tetragonal BeZnSn2As4 [I-42m, No. 121] by r²SCAN -> average volume per atom 24 Å³/atom
rhombohedral calcium zirconate (CaZrO3) [R3c, No. 161] by r²SCAN -> average volume per atom 13 Å³/atom; vs experiment: CaZrO3 (Pm-3m): volume = 12.99 Å³/atom (diffraction)
hexagonal Ca3As2P [P-62m, No. 189] by r2SCAN+rVV10 -> average volume per atom 25 Å³/atom
hexagonal yttrium heptatantalate (YTa7O19) [P-6c2, No. 188] by r²SCAN -> average volume per atom 12 Å³/atom
orthorhombic calcium hafnate (CaHfO3) [Imma, No. 74] by r²SCAN -> average volume per atom 13 Å³/atom
Y2O2(CO3) [Cmcm] by r²SCAN -> average volume per atom 12 Å³/atom
Zr9Se2 [I41/amd] by r²SCAN -> average volume per atom 22 Å³/atom
monoclinic AuNb(PO4)2 [C2/m, No. 12] by r²SCAN -> average volume per atom 16 Å³/atom
trigonal potassium aluminum molybdate (KAlMo2O8) [P-3m1, No. 164] by r²SCAN -> average volume per atom 16 Å³/atom
orthorhombic Ag3NbSe2S2 [Cmm2, No. 35] by r2SCAN+rVV10 -> average volume per atom 28 Å³/atom
rhombohedral Na3VO3S [R3c, No. 161] by r²SCAN -> average volume per atom 16 Å³/atom
cubic PtIn7GeO8 [F-43m, No. 216] by r²SCAN -> average volume per atom 16 Å³/atom